Simulation summary

With DFT (PBEsol), we obtain for HgAlO2 (No. 166) a density of electronic states g(E) within roughly 0.2 eV on either side of the Fermi level of 0.379 states/eV per atom and a mean Fermi speed of 3.623 10⁵ m/s.
As measured, H2NiO2 (P-3m1) has a band gap of 3.5 eV (powder, UV-Vis diffuse reflectance edge). With DFT-LDA, we obtain for theophrastite (H2NiO2) (started as C2/m) a computed band gap of 0.82 eV.
Calculations on CuGa2 (No. 38) (at 1.5 GPa) with DFT (PBEsol) (remark: doubtful) yield a length of lattice vector b of 2.642 Å and a mass density of 7.008 g/cc.
Calculations on FeYAsS (No. 129) (spins alternating (110) planes) with PW91 yield a density of electronic states g(E) within roughly 0.4 eV on either side of the Fermi level of 0.490 states/eV per atom and a highest spin moment of any atom of 2.148 Bohr magnetons.
Calculations on W2Mo2S5Se3 (No. 8) with GFN1-xTB (tight binding) yield an electron effective mass m* of 0.87 m_e.
With GFN1-xTB (tight binding), we obtain for ordered Sn0.6Ge0.3Si0.1 (No. 160) (-0.8% biaxial strain in the (0001) plane) an average volume per atom of 29.2 Å³ per atom.
With DFT (PBEsol), we obtain for Ba3ZrTi2O9 (P4mm) (at 10 GPa) (remark: doubtful) a directional harmonic mean hole mass ⟨1/mh*⟩⁻¹ of 1.207 m_e.
As measured, Te (P3121) has a bulk modulus of 23 GPa (measurement temperature between 1 and 300 K). Calculations on trigonal tellurium with SevenNet-l3i5 (machine-learned potential) yield a bulk modulus B of 25 GPa.
Calculations on Hf2ZrS3Se3 (P3m1) (+0.75% biaxial strain in the (0001) plane) with r2SCANh yield a computed band gap of 1.11 eV.
With SevenNet-l3i5 (machine-learned potential), we obtain for rhombohedral yttrium oxyfluoride (started as C2/m) a ΔE (vs. P4/nmm phase) of -8.95 meV per atom.
Calculations on ordered ZnS0.5Se0.5 (No. 156) (+2% biaxial strain in the (0001) plane) with SevenNet-l3i5 (machine-learned potential) yield an elastic strain energy of 6.407 meV per atom and a mean biaxial stress (tension positive) of 2.262 GPa.
With DFT (PBE), we obtain for CuCd2ZnO4 (No. 156) an average volume per atom of 14.4 Å³ per atom.
Calculations on magnesium titanate (MgTiO3) (No. 140) with DFT (PBE) (remark: doubtful) yield an electron effective mass m* of 0.81 m_e.
With EAM (force field), we obtain for Fe2Pt3Ni3 (No. 65) (at 15 GPa) an average volume per atom of 11.4 Å³ per atom.
Calculations on Fe2Co2PtNi (No. 99) (+1.2% biaxial strain in the (001) plane) with DFT (PBE) yield an average volume per atom of 12.2 Å³ per atom.
With r2SCAN meta-GGA, we obtain for GeSc2Se2Te2 (I-4m2) (+1.5% biaxial strain in the (001) plane) a computed band gap of 0.41 eV.
Calculations on ordered Ti0.5Zr0.5S2 (No. 156) (+1.5% uniaxial strain along [11-20], other dimensions held) with PBE+D3(BJ) (remark: doubtful: the gap is so narrow that the bands may be inverted) yield an electron effective mass m* of 1.02 m_e.
With DFT (PBE), we obtain for W3MoO12 (Pmm2) (+1.2% uniaxial strain along [010]) an average volume per atom of 14.4 Å³ per atom.
Calculations on In3Al3PAs5 (P3m1) (-1.5% biaxial strain in the (0001) plane) with DFT-LDA yield a unit-cell edge length a of 4.042 Å, a cell length c of 20.31 Å, a mass density of 4.802 g/cc, a ⟨dNN⟩ of 2.462 Å, a minimum distance from In to its nearest neighbors of 2.545 Å and a longest In–X distance (X = first-shell neighbor) of 2.607 Å.
With PBE0, we obtain for Cu2GaAlO4 (No. 164) (+3% biaxial strain in the (0001) plane) a computed smallest valence-to-conduction band gap at the same k-point of 4.636 eV.
Calculations on CsTlI3 (No. 221) with DFT (PBEsol) yield a shear modulus (VRH average) of 7.08 GPa, a Hill-averaged Young's modulus of 19.07 GPa, a highest zone-center phonon frequency of the computed cell of 123.6 1/cm, an isotropic Poisson ratio (VRH) of 0.348, an isotropic aggregate VP of 2.394 km s⁻¹ and a polycrystalline shear wave velocity of 1.157 km s⁻¹.
In experiments on RuAl2 (orthorhombic TiSi2 type, Fddd), the Debye temperature is 520 K (ceramic, from elastic constants, ultrasonic pulse echo). Calculations on RuAl2 (No. 139) with vdW-DF-C09 yield an elastic stiffness coefficient c44 of 172.8 GPa, an isotropic Poisson ratio (VRH) of 0.210, an isotropic aggregate VP of 7.442 km s⁻¹, a polycrystalline shear wave velocity of 4.511 km s⁻¹ and a Debye temperature from elastic constants of 617.2 K.
Calculations on CsAuF2 (No. 166) with SevenNet-0 (machine-learned potential) yield a formation enthalpy of -1.38 eV/atom.
With PBE+D3, we obtain for LiSbSe2 (No. 8) (remark: doubtful: the gap is so narrow that the bands may be crossed or inverted) a computed smallest valence-to-conduction band gap at the same k-point of 0.055 eV.
With DFT (PBE), we obtain for CuAu-I ordered In0.5Ga0.5As a bulk modulus B of 54 GPa.
With DFT (PBEsol), we obtain for LiNbO3 (C2/m) (at 12 GPa) an enthalpy difference with respect to the R-3c structure of 74.96 meV per atom.
Calculations on a two-dimensional structure of ScVTe10 (+0.8% biaxial strain in its plane) with DFT (PBE) yield a computed band gap of 0.00 eV.
Experimentally, unstrained LiFePO4 (Pnma) has a volume of 10.40 Å³/atom (293 K, diffraction). Calculations on lithium iron phosphate (LiFePO4) (No. 148) (+3% biaxial strain in the (0001) plane) with PET-OMat-S (machine-learned potential) (remark: not the ground state) yield an average volume per atom of 12.4 Å³ per atom.
With DFT (PBE), we obtain for NaYZr2O6 (No. 38) (at 6 GPa) a longest Na–X distance (X = first-shell neighbor) of 2.410 Å and a volumetric change of -4.390 %.
In the lab, Cu2ZnSnSe4 (I-42m) shows a volume of 22.93 Å³/atom (diffraction). Calculations on Cu2ZnSnSe4 (I-42m) with PET-OMat-S (machine-learned potential) yield an average volume per atom of 23.9 Å³ per atom.
Calculations on wurtzite cadmium selenide (No. 186) with WC yield a minimum optical phonon frequency ω_min at the Γ point (imaginary modes negative) of 29.44 1/cm.
With DFT (PBE), we obtain for Al5InGa2Sb2As6 (No. 6) (+2% uniaxial strain along [010]) an electron effective mass m* of 0.07 m_e.